DFT results

[PBE] ZrO2 (P4_2/nmc), (001) biaxial strain, ε = -3.6%: unit-cell edge length a = 3.481 Å, c lattice constant = 5.369 Å, mass per unit volume = 6.291 g/cm^3, mean nearest-neighbor separation = 2.034 Å, distance from zirconium to the closest atom in its first coordination shell = 2.034 Å, longest Zr–X distance (X = first-shell neighbor) = 2.034 Å [experiment: unstrained ZrO2 (P42/nmc): a = 3.592, c = 5.179 Å (diffraction); unstrained ZrO2 (tetragonal, P42/nmc): density = 6.1 g/cm³]